Computed values

compound & space group & system & expt. & functional & result \\
\hline
TiV$_{5}$(211) surface & P$\bar{1}$, No. 2 & - & - & DFT (r2SCAN) & surface energy γ 2.20 J/m2 \\
high-temperature hexagonal barium aluminate & - & - & BaAl2O4 (P63): formation enthalpy -2326 kJ/mol & r2SCAN+rVV10 & formation energy -3.36 eV/atom \\
aluminum arsenate (AlAsO$_{4}$) & I4$_{1}$md, No. 109 & (310) facet & - & DFT (r2SCAN) & surface energy γ 1.33 J/m2 \\
Fe$_{7}$Ni$_{5}$ & P4/mmm, No. 123 & - & - & DFT (r2SCAN) & largest atom-resolved magnetic moment 3.02 μ_B; magnetization 1.99 T; abs((N_↑ − N_↓)/(N_↑ + N_↓)) at E$_{F}$ 61 %; energy gain of the FM state over the most stable alternative spin configuration 40 meV per magnetic atom \\
delta-strontium metasilicate & - & - & SrSiO3 (C2/c): volume 14.92 Å³/atom (293 K, diffraction) & the RPA on the volume (on r2SCAN's orbitals) & V$_{RPA}$ 14.08 A^3/atom \\
MgMoN$_{2}$ & P6$_{3}$/mmc, No. 194 & - & - & r2SCANh & formation energy -1.06 eV/atom \\
Sc$_{6}$Ni$_{2}$Pd & Immm, No. 71 & double counting: fixed, bands: r2scan, kelvin: 600 & - & r2SCAN+DMFT at 600 K with a fixed double counting, paramagnetic & DMFT gap in the paramagnetic phase 0.0 eV; DMFT mass renormalization 1.02 \\
dolomite-type SrSn(BO3)2 & R-3 & - & - & hybrid DFT (HSE06) & calculated E$_{g}$ 5.77 eV \\
Ba$_{8}$Bi$_{4}$O$_{17}$ & Cm, No. 8 & - & - & derived from DFT (r2SCAN) & band gap of the r2SCAN starting point for G0W0 1.31 eV \\
CoZn$_{3}$ & P6$_{3}$/mmc, No. 194 & - & - & DFT (r2SCAN) & cell volume per atom 12.8 A^3/atom \\
MnCoSi$_{2}$ & P2$_{1}$, No. 4 & - & - & DFT (r2SCAN) & bulk modulus 206 GPa \\
Mn$_{23}$C$_{6}$(100) surface & Fm$\bar{3}$m, No. 225 & - & - & DFT (r2SCAN) & surface energy γ 2.03 J/m2 \\
Sc$_{3}$Ni$_{3}$Ga(011) surface & Cmcm, No. 63 & non-spin-polarized & - & DFT (r2SCAN) & surface energy γ 1.58 J/m2 \\
Zn2GeSiP4 & I-4 & (110) surface & - & DFT (r2SCAN) & surface energy γ 0.94 J/m2 \\
wurtzite gallium arsenide & P6$_{3}$mc, No. 186 & - & - & r2SCAN+rVV10 & magnetization M 0.00 μB/atom \\
PtVO$_{4}$ & Cmmm, No. 65 & - & - & DFT (r2SCAN) & cell volume per atom 10.3 A^3/atom \\